Computed values

Within HSE, monoclinic Ga3InSe5 [C2] is found to have a calculated energy gap of 2.19 eV.

K2TiO2(O2) [C2/c] was studied in HSE, where its V/N equals 15.0 Å3/atom.

Within r2SCAN+rVV10, triclinic Cd6GdHg4LiSe6Te6 [P1] is found to have a V/N of 31.5 Å3/atom.

Within r2SCAN+rVV10, tetragonal Gd5IrTe4 [I4/m] is found to have a V/N of 29.4 Å3/atom.

Within BEEF-vdW, on RPBE's structures, a (0 0 1)-oriented surface of tetragonal NbPSi [P4/nmm] (slab: large) is found to have a H adsorption energy (BEEF-vdW) of -0.28 eV.

A (01-18)-oriented surface of rhombohedral C4PaTh3 [R-3m] was studied in r2SCAN+rVV10, where its electron work function equals 2.41 eV.

Within GGA-PBEsol, Be3Al2Ge3As8 [I-43m] is found to have a net magnetic moment μ of 0.00 μ_B/atom.

IrGe4As3 [P1] was studied in r2SCAN+rVV10, where its bulk modulus equals 107 GPa.

Within r²SCAN, Sc17Ti4Ta4C21 [P-1] is found to have a formation energy of -0.72 eV per atom.

Within r2SCAN+rVV10, a (1 0 0)-oriented surface of monoclinic AlBO3 [C2/c] is found to have an ionisation energy I at the semilocal level of 6.89 eV and a semi-local DFT electron affinity (EA) of -0.61 eV.

monoclinic KDyP2O7·2H2O [P21/c] was studied in a fit to the RPA's screening (on r2SCAN's bands), where its inverse screening length equals 1.35 Å⁻¹.

trigonal Ga2MgNi2 [P-3m1] was studied in HSE, where its formation energy equals -0.36 eV per atom.

tetragonal SZnZr [P4/nmm] was studied in HSE, where its formation energy equals -0.96 eV per atom.

Within r2SCAN+rVV10, half-Heusler MgPtSb is found to have a calculated energy gap of 0.00 eV.

MgAl2GeAs4 [I-42m] was studied in r²SCAN, where its ρ equals 3.95 g/cm3, its energy relative to the most stable decomposition products equals 11 meV per atom and its atomisation energy per atom equals 3.52 eV per atom.

A (1 0 1)-oriented surface of tetragonal C2SiTh [I-42d] was studied in r²SCAN, where its surface energy per unit area equals 1.44 J/m^2.

A (1 0 1)-oriented surface of tetragonal FeRh [P4/nmm] was studied in r²SCAN, where its electron work function equals 4.40 eV.

Within r²SCAN, monoclinic Hf9K2N12 [C2/m] is found to have a surface energy γ of the lowest-energy face in its most stable termination of 0.42 J/m^2.

The (101) surface of YCoSi2 [Cmcm] (no spin) was studied in r²SCAN, where its electron work function equals 4.30 eV.

Cu3Ti-type Cu3Sn was studied in r2SCAN+rVV10, where its ρ equals 9.29 g/cm3, its energy relative to the most stable decomposition products equals 18 meV per atom, its atomisation energy per atom equals 3.95 eV per atom and its D(E_F) equals 0.26 per eV per atom. When it is measured, the density is 8.9 g/cm³ (orthorhombic Cu3Ti type).

monoclinic HfO6Sr2Zr [P21/c] was studied in r2SCAN, of the electrons alone, at long wavelengths, where its optical anisotropy Δn equals 0.009 and its refractive index (RI) equals 2.040.

The (201) surface of Zr2TiSi2 [P4/mbm] was studied in r²SCAN, where its electron work function equals 4.14 eV.

monoclinic O5Sb2 [C2/c] was studied in r²SCAN, where its net magnetic moment μ equals 0.00 μ_B/atom.

orthorhombic F25Li2Mg22N7 [Amm2] was studied in derived from HSE06, and from the study of self-trapping (r2SCAN+rVV10, with the carrier's self-interaction removed), where its calculated band gap minus the self-trapped hole level depth equals 2.35 eV.

Within r²SCAN, tetragonal CCoLu [P42/mmc] is found to have a ρ of 9.55 g/cm3, an energy relative to the most stable decomposition products of -31 meV per atom and a D(E_F) of 0.34 per eV per atom.

Within r²SCAN, hexagonal Pd5Th [P6/mmm] is found to have a net magnetic moment μ of 0.00 μ_B/atom.

hexagonal Al3PdTa2 [P63/mmc] was studied in r²SCAN, where its V/N equals 15.3 Å3/atom.

Within HSE, PaO2(OH)·3H2O [P-1] is found to have a calculated energy gap of 4.81 eV.

Within r²SCAN, trigonal B3N3TeZn [P-3] is found to have a net magnetic moment μ of 0.00 μ_B/atom.

CaMnSi2O6 [C2/c] was studied in r2SCAN+U, where its V/N equals 11.6 Å3/atom. Experiment gives it a volume of 11.65 Å³/atom (diffraction).

Within r2SCANh, KBa16Bi7In7IO48 [F-43m] is found to have a formation energy of -2.07 eV per atom.

monoclinic AlCdLiMgO4 [Pc] was studied in r²SCAN, where its ρ equals 4.11 g/cm3, its energy relative to the most stable decomposition products equals 56 meV per atom and its atomisation energy per atom equals 4.90 eV per atom.